formula & space group & case & theory & remark & result & measured \\
\hline
Ga2Al6P6BiSb & Cm & - & GGA-PBEsol & - & mean atomic volume 22.6 Å³ per atom & - \\
IrFeMn4Ta2 & Pm & - & N12 & not the ground state & average DOS within approximately ±0.2 eV of the Fermi level 1.175 states/eV per atom; spin polarization around the Fermi energy -9.59 %; largest local spin magnetic moment μ_spin 1.183 μB & - \\
Pt5PdGe3 & Amm2 & - & r²SCAN & - & density 15.59 g/cm3; average nearest-neighbor distance ⟨dNN⟩ 2.495 Å; length of lattice vector a 3.547 Å; lattice parameter b 11.71 Å; cell length c 6.665 Å; Pd-site bond length averaged over the 12 nearest neighbours 2.803 Å & - \\
PbIn2C & P6_3/mmc & - & LDA & without LO-TO splitting & highest optical phonon frequency at Γ 355 1/cm & - \\
CoPd7 & I4/mmm & - & LDA & not the ground state & magnetic moment 0.00 μB per atom & - \\
tiemannite (HgSe) & - & [001], [110] shear strain component = +1.5% & GGA-PBEsol & - & strain energy 0.415 meV atom⁻¹; tangential stress 0.321 GPa & - \\
NbSe2 & P6_3/mmc & under biaxial strain of -1% in the (0001) plane & r²SCAN+D3(BJ) & - & mean atomic volume 21.3 Å³ per atom & unstrained NbSe2 (P-6m2): volume = 22.24 Å³/atom (diffraction) \\
TiV3S2Se4Te2 & P3m1 & - & SOGGA & - & average DOS within approximately ±0.4 eV of the Fermi level 0.666 states/eV per atom; spin polarization around the Fermi energy -14.99 %; largest local spin magnetic moment μ_spin 0.865 μB & - \\
W2S3Se & Cm & under biaxial strain of +1.2% in the (100) plane & r²SCAN+rVV10 & - & calculated electronic band gap 0.94 eV & - \\
TaMo2BC & Pmc21 & - & GGA-PBEsol & - & length of lattice vector a 3.040 Å; lattice parameter b 6.109 Å; cell length c 6.159 Å; density 11.49 g/cm3; average nearest-neighbor distance ⟨dNN⟩ 2.315 Å & - \\
GdAsO4 & I4_1/a & lattice fixed to that of GdTaO4 & HSE & - & calculated electronic band gap 5.61 eV & - \\
AgPt2IrO6 & R3 & - & SevenNet-0 (machine-learned potential) & - & C44 28.66 GPa; ν_VRH 0.399; polycrystalline longitudinal sound velocity 3.829 km s⁻¹; S-wave velocity of the polycrystalline material 1.572 km s⁻¹; θD from elastic constants 231.8 K & - \\
IrN2 & P21/c & +1% uniaxial strain along [010] & r²SCAN & - & directionally averaged hole effective mass (harmonic mean) 0.380 m₀; strain energy 2.199 meV atom⁻¹; σ (uniaxial, tension positive) 7.887 GPa & - \\
Pt6IrFe & I4/mmm & under biaxial strain of +1% in the (001) plane & GGA-PBEsol & - & strain energy 3.423 meV atom⁻¹; average of the two in-plane principal stresses (tension taken as positive) 3.726 GPa & - \\
Zn6TiSc5 & Immm & - & HSE & - & magnetic moment 0.17 μB per atom & - \\
RhBaO6I & P312 & P = 15 GPa & r²SCAN & doubtful: two programs disagree under PBEsol & directionally averaged hole effective mass (harmonic mean) 3.679 m₀ & - \\